formula & space group & system & functional & remark & result & lab value \\
\hline
Sn5Ge11 & Pmm2 & neutral Sn vacancy (site 1 of 3), 32-atom cell & DFT-r2SCAN & - & density of electronic states g(E) within roughly 0.4 eV on either side of the Fermi level 0.195 states/eV per atom & - \\
TiSiGe & F222 & (110) surface, 6.4 Å film & vdW-DF-cx & - & electron work function 4.6 eV & - \\
K8ZnHgP2As2 & Pm & - & DFT-PBEsol & - & ρ 2.657 g cm⁻³; average nearest-neighbor distance ⟨d$_{NN}$⟩ 2.882 Å; lattice constant a 9.510 Å; b-axis length 5.649 Å; lattice parameter c 9.786 Å; conventional unit cell angle β 110.0 degrees & - \\
WMo$_6$(11$\bar{2}$0) slab & No. 148 & 11.7 Å film & DFT-r2SCAN & doubtful: it includes the strain energy of another functional's geometry & surface formation energy 3.2 J/m² & - \\
ordered Hg$_{0.5}$Zn$_{0.5}$Te(11$\bar{2}$0) slab & No. 160 & 4.4 Å film & DFT (LDA) & - & EA 3.5 eV & - \\
ordered NiGe$_{0.5}$Si$_{0.5}$ & No. 25 & - & DFT (LDA) & - & atomic volume 12 A^3/atom & - \\
delafossite PdCoO$_2$ & - & - & DFT (LDA) & - & lattice constant a 2.785 Å; lattice parameter c 17.52 Å; ρ 8.354 g cm⁻³; average nearest-neighbor distance ⟨d$_{NN}$⟩ 1.893 Å; shortest nearest-neighbor distance 1.866 Å & a = 2.83, c = 17.73 Å (3R delafossite, 300 K) \\
In$_5$AlAs$_4$P$_2$ & No. 25 & - & GW (G0W0@PBE) & - & theoretical E$_g$ 0.7 eV & - \\
Mg3Li2Au & P-3m1 & neutral Mg vacancy (8-fold site), 36-atom cell, from the pure elements & DFT-PBEsol & - & energy of formation 1.0 eV & - \\
ordered Mg$_{0.5}$Cd$_{0.5}$SnO$_3$ & No. 146 & indium replacing tin (InSn) (site 1 of 2), 1 in 8 & DFT-PBE & - & net spin magnetic moment per cell 1 μ_B; largest atomic spin magnetic moment 0.092 μ_B & - \\
fluorite-type CoSi2 & Fm-3m & neutral Co interstitial, 24-atom cell, Si-rich & DFT-PBEsol & - & energy of formation 1.2 eV & - \\
HfZrO4 & - & (001) film, about 8 Å thick ({101} on the underlying tetragonal axes) & DFT-PBEsol & - & ionisation energy 6.4 eV & - \\